First-principles data

| Crystal | Symmetry | Case | expt. | Functional | Remark | Result |
|---|---|---|---|---|---|---|
| PbAlRh$_4$Zr$_2$ | R$\bar{3}$m, No. 166 | $\mathrm{Ta_{Zr}}$, 1 in 8 | - | r2SCAN | - | DOS near E$_F$ (about ±0.4 eV) 0.512 states/eV per atom |
| gamma-Ge$_2$SiN$_4$ | - | $\mathrm{In_{Si}}$, 1 in 8 | - | PBEsol | - | cell length a 8.140 Å; ⟨d⟩ from the doped site to its 4 NNs 2.067 Å; relative change in mean atomic volume 2.547 % |
| GaAlAsSb | P3m1 | - | - | PBEsol | - | formation enthalpy -0.17 eV/atom |
| PdLiO$_6$Cl | P312, No. 149 | $\mathrm{H_{i}}$ (q = 0), 27-atom cell | - | PBE0@PBE | doubtful | calculated maximum gap around the Fermi energy 1.903 eV |
| AlIn$_2$NAs$_2$ | Imm2, No. 44 | (100) surface plane, 5.8 Å film | - | PBEsol | - | conduction band minimum below the vacuum level 4.53 eV |
| BiSbI5Br | - | sheet | - | LDA | doubtful: it includes the strain energy of another functional's geometry | enthalpy of mixing from the two-dimensional end members BiSbI$_6$ and BiSbBr$_6$ of the same structure type 1.694 meV/atom |
| ReWSe$_4$ | Cm, No. 8 | two-dimensional (2D) nanosheet, 1 layer | - | PBE+D3(BJ) | - | energy of cleavage 0.57 J/m2 |
| In$_2$Fe$_9$GeC$_3$ | P$\bar{3}$m1, No. 164 | - | - | PBEsol | - | calculated energy gap 0.00 eV |
| Ge$_4$Si | C2/m, No. 12 | - | Si0.2Ge0.8 (hexagonal (lonsdaleite, 2H) random alloy, P63/mmc): band gap 0.57 eV (nanostructure, 4 K, photoluminescence) | HSE06@PBE | - | calculated direct gap E$_g$,dir 1.236 eV |
| ZnCdMg$_2$O$_4$ | P4mm, No. 99 | $\mathrm{Mg_{Cd}}$ (q = 0), 32-atom cell, from the pure elements | - | SevenNet-l3i5 (machine-learned potential) | - | formation energy -3.76 eV |
| titanium monosilicide | Cmmm, No. 65 | $\mathrm{V_{Si}}$ (q = 0), 32-atom cell | - | PBEsol | - | DOS near E$_F$ (about ±0.4 eV) 0.670 states/eV per atom |
| MoTiSi$_2$ | P$\bar{6}$m2, No. 187 | (010) surface plane, 4.4 Å film | - | PBEsol | - | γ$_{surf}$ 2.24 J/m2 |
| TlSe-type thallium indium ditelluride | - | - | - | LDA | - | formation enthalpy -0.31 eV/atom |
| magnesium sulfide | - | film with its surfaces parallel to the (001) planes, about 10 Å thick, with Mn for the outermost Mg | - | PBEsol | - | DOS near E$_F$ (about ±0.2 eV) 0.108 states/eV per atom; spin polarization P close to the Fermi level -10.18 %; largest local magnetic moment (spin contribution) 4.149 Bohr magnetons |
| Sn2NBr | Pmn21 | sheet, 1 layer | - | revPBE+D3(BJ) | - | conduction band minimum below the vacuum level 4.88 eV |
| SnAl$_3$Ni$_4$ | Im$\bar{3}$m, No. 229 | $\mathrm{V_{Sn}}$ (q = 0), 32-atom cell, from the pure elements | - | PBEsol | doubtful | formation energy 1.54 eV |
| CaFCl | P6$_3$/mmc, No. 194 | $\mathrm{La_{Ca}}$, 1 in 8 | - | r2SCAN | - | substitution energy E$_{sub}$ 1.61 eV |
| double perovskite BYNO | - | (110) surface plane, 5.9 Å film | - | PBEsol | - | γ$_{surf}$ 1.24 J/m2 |
| Al$_6$Pt$_6$W | Cm, No. 8 | $\mathrm{V_{Al}}$ (q = 0) (site 1 of 4), 26-atom cell | - | PBEsol | - | mean outward relaxation of the nearest neighbours around the defect -0.078 Å; maximum host-atom displacement 0.198 Å |
| Ni3Sn | Pmmn | neutral Ni vacancy (site 2 of 2), 32-atom cell, Sn-rich | - | AM05 | doubtful: it includes the strain energy of another functional's geometry | formation energy 0.58 eV |
| diamond-cubic Ge | Fd-3m | (311) surface, 7.0 Å film, hydrogen-capped | - | PBE | - | conduction band minimum below the vacuum level 3.54 eV |
| Os$_4$RbCsO$_{12}$ | I$\bar{4}$m2, No. 119 | $\mathrm{V_{O}}$ (q = 0) (site 2 of 2), 36-atom cell, from the pure elements | - | r2SCAN | doubtful: it includes the strain energy of another functional's geometry | formation energy 2.96 eV |
| CuPtAg | P3m1, No. 156 | $\mathrm{Au_{Pt}}$, 25% Au | - | PBEsol | - | cell length a 2.760 Å; lattice constant c 6.633 Å; ⟨d⟩ from the doped site to its 12 NNs 2.768 Å; relative change in mean atomic volume 1.546 % |
| SnGe | P3m1, No. 156 | $\mathrm{Sb_{Sn}}$ (next to 4 Sn), 1 in 12 | - | PBEsol | - | cell length a 4.333 Å; lattice constant c 10.67 Å; ⟨d⟩ from the doped site to its 4 NNs 2.822 Å; relative change in mean atomic volume 0.783 % |
| MoPb2 | P6222 | - | - | PW91 | doubtful: it includes the strain energy of another functional's geometry | formation enthalpy 0.79 eV/atom |
| CsCl-type ScAg | - | (110) surface plane, 12.0 Å film | - | PBEsol | - | mean NN distance 2.861 Å; distance between the top and bottom atomic planes of the slab 9.565 Å; minimum interatomic distance 2.801 Å |
| AlGa$_2$As$_2$Sb | P3m1, No. 156 | (11$\bar{2}$0) surface plane, 4.1 Å film | - | r2SCAN | - | conduction band minimum below the vacuum level 3.64 eV |
| Mo$_8$V$_2$Ge$_3$Si$_3$ | C2, No. 5 | - | - | r2SCAN | - | DOS near E$_F$ (about ±0.4 eV) 0.593 states/eV per atom |
| MgZnO2 | P3m1 | - | - | MACE-MPA-0 (machine-learned potential) | - | volume 12.3 A^3/atom |
| CdHgTe2 | P3m1 | (11-20) surface, 6.8 Å film | - | PET-OMAD-S (machine-learned potential) | - | γ$_{surf}$ 0.19 J/m2 |
| WS2 | P63/mmc | sheet, 1 layer | - | optB88-vdW | - | energy of cleavage 0.43 J/m2 |
| AlInN$_2$ | Pna2$_1$, No. 33 | (010) surface plane, 16.6 Å film | Al0.5In0.5N (alloy, wurtzite, P63mc): optical gap 2.56 eV (film, sputtered on sapphire, degenerate n-type 10^20-10^21 cm-3, Burstein-Moss shifted) | r2SCAN | - | calculated energy gap 1.77 eV |